{"formula": "Ag₂CuTaTe₄", "sg": "P-42m", "xc": "r2SCAN+rVV10", "volume [Å³/atom]": 29.8}
{"formula": "perovskite KMgF3", "sg": "Pm-3m", "xc": "r2SCAN meta-GGA", "volume [Å³/atom]": 12.6, "experiment": "volume = 12.70 Å³/atom (diffraction)"}
{"formula": "half-Heusler NbFeSb", "xc": "r2SCAN meta-GGA", "volume [Å³/atom]": 17.3}
{"formula": "YBO₃", "sg": "Pnma", "xc": "HSE06 hybrid DFT", "volume [Å³/atom]": 10.7, "experiment": "YBO3 (Cmcm): volume = 10.89 Å³/atom (diffraction)"}
{"formula": "Mn2V3O8", "sg": "Pca21", "xc": "r2SCAN+U", "volume [Å³/atom]": 11.1}
{"formula": "Sr₆Rh₅O₁₅", "sg": "R32", "xc": "r2SCAN meta-GGA", "volume [Å³/atom]": 13.6}
{"formula": "CeCu4Al2", "sg": "I4/mmm", "xc": "r2SCAN meta-GGA", "volume [Å³/atom]": 15.2}
{"formula": "Al", "sg": "Fm-3m", "xc": "r2SCAN meta-GGA", "volume [Å³/atom]": 15.9, "experiment": "volume = 16.41 Å³/atom (diffraction)"}
{"formula": "MgTi₃N₄", "sg": "Cmmm", "xc": "r2SCAN meta-GGA", "volume [Å³/atom]": 9.5}
{"formula": "ordered Mg₀.₇₅Zn₀.₂₅O", "sg": "Cm", "xc": "r2SCAN meta-GGA", "volume [Å³/atom]": 11.8}
{"formula": "Ca₄AuGa₃", "sg": "Pmm2", "xc": "DFT (PBEsol)", "volume [Å³/atom]": 25.0}
{"formula": "MnCu₇", "sg": "Fm-3m", "xc": "r2SCAN meta-GGA", "volume [Å³/atom]": 11.9}
{"formula": "AgAu7Al2", "sg": "I4/mmm", "xc": "r2SCAN meta-GGA", "volume [Å³/atom]": 18.0}
{"formula": "Ti₂NbSi₂", "sg": "P4/mbm", "xc": "r2SCAN meta-GGA", "volume [Å³/atom]": 15.3}
{"formula": "D023 HfAl₃", "xc": "r2SCAN meta-GGA", "volume [Å³/atom]": 16.8}
{"formula": "shandite-type Ni₃In₂S₂", "xc": "r2SCAN meta-GGA", "volume [Å³/atom]": 16.2}
{"formula": "Be3(PO4)2·2H2O", "sg": "C2/c", "xc": "r2SCAN+rVV10", "volume [Å³/atom]": 8.9, "experiment": "volume = 9.15 Å³/atom (diffraction)"}
{"formula": "Ca₃AlAs₃", "sg": "Pnma", "xc": "r2SCAN meta-GGA", "volume [Å³/atom]": 24.6}
{"formula": "Li₃TbBi₂", "sg": "P-3m1", "xc": "r2SCAN meta-GGA", "volume [Å³/atom]": 22.7, "experiment": "volume = 22.48 Å³/atom (200 K, diffraction)"}
{"formula": "ZrTiC", "sg": "C2/m", "xc": "r2SCAN meta-GGA", "volume [Å³/atom]": 15.2}
{"formula": "Sc₃Tc", "sg": "P6₃/mmc", "xc": "r2SCAN meta-GGA", "volume [Å³/atom]": 19.9}
{"formula": "LiZnPS₄", "sg": "I-4", "xc": "r2SCAN meta-GGA", "volume [Å³/atom]": 21.3, "experiment": "volume = 20.96 Å³/atom (diffraction)"}
{"formula": "FeRh₃", "sg": "P6₃/mmc", "xc": "r2SCAN meta-GGA", "volume [Å³/atom]": 13.5}
{"formula": "CoBe", "sg": "Pm-3m", "xc": "revTPSS", "volume [Å³/atom]": 8.4, "experiment": "volume = 8.85 Å³/atom (diffraction)"}